Simulation summary

Calculations on BiSeI in P2/m with r²SCAN+rVV10 yield a cell volume per atom of 36.2 Å³/atom. Experimentally, BiSeI (Pnma) has a volume of 32.34 Å³/atom (293 K, diffraction). Calculations on Mo6Be2C7 in R-3m with DFT-r2SCAN yield a formation energy from the elements of -0.18 eV atom⁻¹. Calculations on Ba₂ScPaO₆ in R3̄ with r²SCAN+rVV10 yield a D_calc of 6.95 g/cm³, a decomposition energy ΔEd (compound minus competing phases) of -80 meV/atom and an atomization energy per atom of 6.97 eV atom⁻¹. With a thermal average over PBEsol's bands (fitted to HSE06's), we obtain for tetragonal BaCN₂ (carriers: electrons) an electron conductivity effective mass (HSE06) of 0.678 m_e. With r²SCAN, from the optical spectrum, we obtain for CaMg₂Au in Cmcm a Drude plasma frequency of 4.69 eV. Calculations on Cs2SiP2 in Ibam with r²SCAN, of the electrons alone, at long wavelengths yield an optical refractive index of 2.283 and a birefringence of 0.442. With r²SCAN, from the Fermi surface, we obtain for Pt₂ZrIn in P6₃/mmc a direction-averaged plasma frequency of 4.45 eV. With DFT-r2SCAN, we obtain for CaLu₂Co₂ in R3̄m a largest local moment of 1.53 μ_B, a magnetization of 0.00 T, an absolute value of the spin polarization at EF of 0.0 % and an energy of the lowest non-ferromagnetic order relative to the ferromagnetic state of -26.7 meV per magnetic atom. Calculations on KNaSb2S4 in P2/c with r²SCAN+rVV10 yield a cell volume per atom of 26.1 Å³/atom. Calculations on Na₂ZrBr₆ in P3̄1m with rev-vdW-DF2 yield a calculated minimum direct energy gap of 2.69 eV. Calculations on RbPt2B in P4/mmm with DFT-PBEsol yield a total magnetic moment per atom of 0.00 Bohr magnetons per atom. Calculations on Li3Sn2Cl7 in P1 with TASK yield a calculated difference between the minimum direct gap and the fundamental gap with the TASK functional of 0.07 eV.